FrZnI3 in Cmc21, (010) surface plane, 22.1 Å thick film by HSE06 → calculated minimum direct energy gap 4.099 eV
CsRbZn2P2 in P-3m1, (11-20) surface plane, 6.1 Å thick film by r2SCAN+D3(BJ)-ATM → calculated minimum direct energy gap 1.361 eV
Mg2Cd2ZnS5 in Imm2 by HSE06 → calculated minimum direct energy gap 3.059 eV
Sb2S2Te in R3m, isolated sheet, 1 ML by HISS → calculated minimum direct energy gap 1.627 eV
LuNbO4 in C2/m, (001) surface, 6.7 Å film by HISS+SOC → calculated minimum direct energy gap 6.259 eV
lithium tungstate-IV, (001) surface plane, 12.5 Å thick film by sX-LDA → calculated minimum direct energy gap 5.139 eV
PbCd2ZnSe4 in Cm, (010) surface plane, 10.6 Å thick film by HSEsol → calculated minimum direct energy gap 1.753 eV
Cd3O2S in Cc, (010) surface plane, 11.3 Å thick film by HSEsol → calculated minimum direct energy gap 1.619 eV
MgZn3S3Se in P3m1, (11-20) surface plane, 7.8 Å thick film by LDA → calculated minimum direct energy gap 2.368 eV
full-Heusler Ba2AuSb, (110) surface plane, 14.3 Å thick film by HSE06 → calculated minimum direct energy gap 0.977 eV
CsAcS2 in R3m, (11-20) surface plane, 6.6 Å thick film by HSE06 → calculated minimum direct energy gap 2.847 eV
MgCd2Se3 in P-3m1 by N12-SX → calculated minimum direct energy gap 1.576 eV
In2AsSb in Pmc21, (110) surface plane, 11.6 Å thick film by HSE06 → calculated minimum direct energy gap 1.102 eV; vs observed: InAs0.50Sb0.50 (alloy, zinc blende, F-43m): band gap 0.11 eV (film, 5 K, magneto-infrared transmission)
KLi2F3 in I4/mmm, (100) surface, 3.8 Å film by HSE06 → calculated minimum direct energy gap 7.673 eV
sodium hexachloropalladate(IV) (Na2PdCl6) in R-3, isolated sheet, 1 ML by rVV10 → calculated minimum direct energy gap 1.715 eV
RhGeTe in Pbca, (100) surface plane, 9.5 Å thick film by HISS → calculated minimum direct energy gap 0.767 eV